First-principles data

HSE06 predicts that CSi2Ge2 (Cm) has a formation energy from the elements of 0.30 eV atom⁻¹. MACE-MPA-0 (machine-learned potential) gives Sc3Ni2Zn (P4/mmm) (remark: without LO-TO splitting) a top zone-centre optical mode of 205 cm⁻¹. PBEsol predicts that SrAuIn2Ge (I4mm) (+1% uniaxial strain along [110]) has a V/N of 24.2 Å³ per atom. HSE06 gives ordered Mg0.5Cd0.5Sc (P4/mmm) (in the MgSc2In lattice) a calculated energy band gap of 0.00 eV. PBEsol predicts that In3GaP4 (Amm2) has a lowest Γ-point phonon frequency excluding acoustic modes (imaginary reported as negative) of 52.69 cm⁻¹, an isotropic average of the lattice thermal conductivity tensor at 300 K of 37.16 W m⁻¹ K⁻¹ and a mean κ_lat of the monoisotopic crystal at T = 300 K of 37.67 W m⁻¹ K⁻¹. r²SCAN gives PNbO4 (I41/a) a formation energy from the elements of -2.16 eV atom⁻¹. WC predicts that Ca4Co (Pm-3m) has a density of states within about 0.4 eV of the Fermi energy of 1.040 states/eV per atom. HSE06 predicts that Ag2CuMg (Pmm2) has a calculated energy band gap of 0.00 eV. SCAN+rVV10 gives SbS2 (C2/m) ((001)-plane biaxial strain: +1%) an elastic strain energy of 1.205 meV atom⁻¹ and a mean in-plane stress (negative in compression) of 0.912 GPa. RS-DDH predicts that ordered GaTe0.75Se0.25 (Pm) (+4.5% shear, axes [100] and [010]) has a calculated lowest direct bandgap of 1.210 eV. PET-OMat-S (machine-learned potential) predicts that Al2BiAsTe4 (P2/m) has a V/N of 28.0 Å³ per atom. r²SCAN gives Au2Ga2S3Se (C2) a formation energy from the elements of -0.47 eV atom⁻¹. r²SCAN predicts that TaSb2 (Immm) has a calculated energy band gap of 0.00 eV. Experimentally, TaSb2 (C2/m) has a band gap of 0 eV (a metal, no gap). PBEsol gives Cd5ZnS4Te2 (P3m1) an elastic stiffness c44 of 12.92 GPa, a Poisson's ratio (Voigt–Reuss–Hill average) of 0.368, a speed of sound (longitudinal, polycrystalline) of 3.737 km s⁻¹, a polycrystalline transverse sound velocity of 1.706 km s⁻¹ and a Debye temperature from elastic wave velocities of 191.7 K. LDA predicts that CdCN2 (R-3m) (remark: doubtful: it includes the strain energy of another functional's geometry) has a formation energy from the elements of -0.05 eV atom⁻¹. rVV10 gives RbTaOI3Br (P1) a formation energy from the elements of -1.63 eV atom⁻¹. PBEsol+DMFT predicts that TaVIr6Al4 (I4/mmm) has a calculated energy band gap of 0.00 eV. HSE06 predicts that orthorhombic PtSi (remark: without LO-TO splitting) has a top zone-centre optical mode of 415 cm⁻¹. r2SCAN+rVV10 gives LaPtSn (P-6m2) a V/N of 24.7 Å³ per atom. Experimentally, LaPtSn (Pnma) has a volume of 23.63 Å³/atom (diffraction). PBEsol gives MgScPt (Cmcm) (-4.5% biaxial strain in the (001) plane) a lowest Γ-point phonon frequency excluding acoustic modes (imaginary reported as negative) of 43.62 cm⁻¹. HSE06 gives ordered Al2Hf0.5Ti0.5O5 (Amm2) an electron effective mass of 3.58 m₀. PBEsol predicts that BaYCuSe3 (Cmcm) ((001)-plane biaxial strain: -2%) has an elastic strain energy of 7.486 meV atom⁻¹ and a mean in-plane stress (negative in compression) of -2.510 GPa. PBEsol gives Co2Si (Fm-3m) ((001)-plane biaxial strain: -2%) a V/N of 11.6 Å³ per atom. Measurements on unstrained Co2Si (Pnma) find a volume of 10.89 Å³/atom (diffraction). PET-OMat-S (machine-learned potential) predicts that MgZrRhAl (F-43m) (remark: without LO-TO splitting) has a top zone-centre optical mode of 320 cm⁻¹. MACE-MPA-0 (machine-learned potential) gives Ca2Co3Ag (R-3m) a bulk modulus K of 74 GPa. PBEsol gives NdPdGa6 (P4/mmm) a formation energy from the elements of -0.52 eV atom⁻¹. SOGGA gives Sn2Ge5C (Cmm2) (-0.8% biaxial strain in the (100) plane) a density of states within about 0.2 eV of the Fermi energy of 0.143 states/eV per atom, an elastic strain energy of 1.149 meV atom⁻¹ and a mean in-plane stress (negative in compression) of -1.041 GPa. GW (G₀W₀@r2SCAN) predicts that LaYNb2O8 (I-4) has a calculated energy band gap of 5.96 eV. SCAN+rVV10 gives ordered Cd0.5Hg0.25Zn0.25Se0.75S0.25 (Pmm2) ((001)-plane biaxial strain: +2.4%) a V/N of 26.2 Å³ per atom. LDA predicts that Li3PTe4 (I-43m) has a density of states within about 0.2 eV of the Fermi energy of 0.160 states/eV per atom. PBEsol gives IrPtCu2 (P4mm) (in the IrNiCu2 lattice) a phonon-limited in-plane resistivity ρ_ab at 300 K of 8.028 μΩ cm, a ρ_ph(300 K) along c of 11.34 μΩ cm, a λ_ep of 0.295 and an electronic mean free path ℓ at 300 K of 9.633 nm. optB86b-vdW predicts that Pb2NbO4 (I4/mmm) has a V/N of 15.2 Å³ per atom.